## AlBNP (P3m1), -2% [1$\bar{1}$00] uniaxial strain
DD-PBE0 results
calculated band gap: 1.86 eV

## Zr$_{3}$Ti$_{3}$Ge$_{2}$P (P$\bar{6}$2m)
PBEsol results
cell volume per atom: 17.1 Å³/atom

## In$_{2}$Ga$_{2}$Al$_{2}$SbAs$_{5}$ (P1)
HSE06 results
calculated band gap: 1.20 eV

## Sr$_{2}$ScBiO$_{6}$ (R$\bar{3}$)
optPBE-vdW results
effective mass of electrons: 0.66 m0

## ordered GaAs$_{0.2}$Sb$_{0.8}$ (I$\bar{4}$m2), at the lattice parameters of In$_{5}$AsSb$_{4}$
PBEsol results
N(E) within ~0.2 eV of E$_{F}$: 0.072 states/eV per atom

## Zr$_{4}$In$_{3}$ (P6/mmm)
HSE06 results
N(E) within ~0.2 eV of E$_{F}$: 0.331 states/eV per atom
VRH shear modulus G: 77.91 GPa
Hill Young's modulus E$_{H}$: 187.3 GPa
C$_{11}$: 215.9 GPa
C$_{12}$: 51.10 GPa
C$_{13}$: 52.45 GPa

## TiV$_{2}$Cu (F$\bar{4}$3m)
PBEsol results
resistivity ρ at 300 K: 31.4 uOhm cm

## Ga$_{3}$SbNAs$_{3}$ (Amm2)
HSE06 results
heat of formation: 0.07 eV/atom

## Sc2Cu2S2TeSe (Cm)
HISS results
calculated band gap: 1.58 eV

## TiTaC (R3m)
HSE06 results
calculated band gap: 0.00 eV

## Hg$_{2}$Mg$_{4}$S$_{3}$Se$_{3}$ (P3m1)
SOGGA results
m$_{h}$* (harmonic average over directions): 0.308 m0
VRH shear modulus G: 15.08 GPa
Hill Young's modulus E$_{H}$: 41.40 GPa
C$_{11}$: 77.91 GPa
C$_{12}$: 49.06 GPa

## Ba3Zn2As4 (C2/m), on the lattice of Ba3Zn2P4
HISS results
remark: doubtful
calculated band gap: 0.27 eV

## CuAu-ordered CuInS2 (P-4m2), +1% biaxial strain in the (001) plane
r2SCAN results
cell volume per atom: 21.4 Å³/atom
experimental value: unstrained CuInS2 (I-42d): volume = 21.20 Å³/atom (diffraction)

## Ba$_{2}$CaO$_{3}$ (C2/c), applied [001]–[010] shear of +1.2%
PBEsol results
remark: without LO-TO splitting
highest Γ-point phonon frequency: 551 1/cm

## Ba$_{2}$CuAgCd$_{2}$S$_{5}$ (Cm), biaxially strained by +2.25% in the (001) plane
HSE06 results
unit-cell edge length a: 14.88 Å
lattice constant b: 4.276 Å
lattice constant c: 9.480 Å
ρ: 5.104 g/cm3
mean nearest-neighbor separation: 2.608 Å
smallest first-neighbour distance of copper: 2.317 Å

## CsCdTlCl$_{6}$ (P312)
MACE-MPA-0 (machine-learned potential) results
remark: without LO-TO splitting
highest Γ-point phonon frequency: 240 1/cm